First-principles data

Compound & Symmetry & Case & Functional & Calculated minimum direct band gap [eV] & experiment \\
\hline
h-boron nitride & P6$_{3}$/mmc, hexagonal & ε$_{biax}$ = -2% in the (0001) plane & optB88-vdW & 3.771 & BN (hexagonal (h-BN), P63/mmc): smallest direct gap = 6.4 eV (film, 300 K, photocurrent spectroscopy) \\